Benchmark for CeCoGe (P4/nmm)

### Volume
| source | value | notes |
|---|---|---|
| DFT-PBEsol | 18.35 Å³/atom | calculated |
| SevenNet-l3i5 (machine-learned potential) | 19.24 Å³/atom | calculated |
| DFT-r2SCAN | 19.59 Å³/atom | calculated |
| expt. | 19.90 Å³/atom | diffraction |

### Lattice constant c
| source | value | notes |
|---|---|---|
| DFT-PBEsol | 6.563 Å | calculated |
| expt. | 6.865 Å | diffraction |

### Lattice constant a
| source | value | notes |
|---|---|---|
| DFT-PBEsol | 4.096 Å | calculated |
| expt. | 4.17 Å | diffraction |